In3Te2Se2 (C2/m) | PBEsol | atomic volume: 27.4 Å3/atom
GaSiO3 (P-31m, no. 162) | r2SCAN+rVV10 | atomic volume: 11.3 Å3/atom
sodium hexafluorostannate (P4_2/mnm, no. 136) | r2SCAN0 | atomic volume: 14.0 Å3/atom
K2Pd3S4 (Fddd, no. 70) | r2SCAN+rVV10 | atomic volume: 22.7 Å3/atom
MgCd2Te3 (Imm2, no. 44) | r2SCAN | atomic volume: 34.7 Å3/atom
Heusler Co2MnSn | r2SCAN | atomic volume: 13.2 Å3/atom; vs measured: volume = 13.57 Å³/atom (diffraction)
Ba6Rh2Ag (P-31m, no. 162) | r2SCAN | atomic volume: 44.9 Å3/atom
wurtzite zinc oxide (P6_3mc, no. 186) | HSEsol | atomic volume: 11.6 Å3/atom; vs measured: volume = 11.80 Å³/atom (diffraction)